DFT (LDA) run on L21 MnCu2Al finished: D(E) averaged from about 0.2 eV below to about 0.2 eV above EF = 0.385 states/eV per atom, average band velocity magnitude at EF = 6.579 10⁵ m/s, spin polarization P close to the Fermi level = -9.04 %, largest local spin magnetic moment μ_spin = 3.011 μ_B [experimental value: ordered moment = 3.7 μB (for Mn, 77 K, neutron diffraction)]
revTPSS run on CuBe4P3 (space group P-6m2), at 1 GPa finished: D(E) averaged from about 0.2 eV below to about 0.2 eV above EF = 0.360 states/eV per atom
DFT-PBEsol run on Pt3PdGeSi3 (space group Pm), +3% biaxial strain in the (100) plane, other dimensions held finished: D(E) averaged from about 0.2 eV below to about 0.2 eV above EF = 0.281 states/eV per atom, E_strained − E_unstrained = 29.32 meV/atom, average in-plane stress (tensile positive) = 10.06 GPa
DFT-r2SCAN run on AuAg3In2 (space group P-6m2) finished: D(E) averaged from about 0.2 eV below to about 0.2 eV above EF = 0.217 states/eV per atom
DFT (LDA) run on InGaNAs (space group Pmm2) finished: D(E) averaged from about 0.2 eV below to about 0.2 eV above EF = 0.241 states/eV per atom, average band velocity magnitude at EF = 5.219 10⁵ m/s
optB88-vdW run on Zr2S3Se (space group R3m) (remark: doubtful) finished: D(E) averaged from about 0.2 eV below to about 0.2 eV above EF = 0.196 states/eV per atom
DFT (LDA) run on dimolybdenum nitride (space group I4_1/amd), (001) biaxial strain, ε = +2.4% finished: D(E) averaged from about 0.2 eV below to about 0.2 eV above EF = 0.668 states/eV per atom
DFT (LDA) run on Sn2S2SeTe (space group P3m1) finished: D(E) averaged from about 0.2 eV below to about 0.2 eV above EF = 0.250 states/eV per atom
BLYP run on RuRhNiAl3 (space group P4mm) finished: D(E) averaged from about 0.2 eV below to about 0.2 eV above EF = 0.271 states/eV per atom
DFT-PBE run on InAsSTe2, isolated sheet finished: D(E) averaged from about 0.2 eV below to about 0.2 eV above EF = 0.148 states/eV per atom
RPBE run on Os2CdZn4Ga (space group R-3m) finished: D(E) averaged from about 0.2 eV below to about 0.2 eV above EF = 0.395 states/eV per atom
DFT (LDA) run on Ge2P2Te, isolated sheet, biaxial in-plane strain ε = +1.2% (remark: doubtful) finished: D(E) averaged from about 0.2 eV below to about 0.2 eV above EF = 0.373 states/eV per atom